Task: estimate the HSE06 hybrid DFT result for HfGaSb in P4/nmm.
Answer: calculated bandgap 0.00 eV

Task: estimate the DD-RSH-CAM with spin-orbit coupling result for SrMgH4 in Cmc2_1.
Answer: calculated bandgap 4.72 eV

Task: estimate the HSE06 hybrid DFT result for TlAsS2 in Cc.
Answer: calculated bandgap 1.63 eV
In the lab, TlAsS2 (lorandite, P21/c) shows a band gap of 1.8 eV.

Q: What does HSE06+D3 give for Zn2AsI in I-42d?
A: The calculated bandgap is 2.33 eV.

Q: What does r2SCAN+rVV10 give for MgAl2SiP4 in Pmc2_1?
A: The calculated bandgap is 2.07 eV.

Q: What does HSE06 hybrid DFT give for Ga2GeO5 in P-1?
A: The calculated bandgap is 4.62 eV.

Q: What does HSE06 hybrid DFT give for HgTe2 in Pa-3?
A: The calculated bandgap is 0.00 eV.

Q: What does HSE06 hybrid DFT give for SnSe in Ama2?
A: The calculated bandgap is 0.77 eV.
Experimentally, SnSe (B29, Pnma) has a band gap of 0.88 eV.

Task: estimate the HSE06 hybrid DFT result for La3InO6 in Cmc2_1.
Answer: calculated bandgap 4.35 eV

Q: What does HSE06 hybrid DFT give for MoGeAs in Cm?
A: The calculated bandgap is 0.00 eV.

Task: estimate the HSEsol result for KCaBr5 in Pnma.
Answer: calculated bandgap 2.75 eV

Q: What does r2SCANh give for 3R-AgScO2?
A: The calculated bandgap is 3.32 eV.
Experiment gives it an optical gap of 3.8 eV (powder, diffuse reflectance).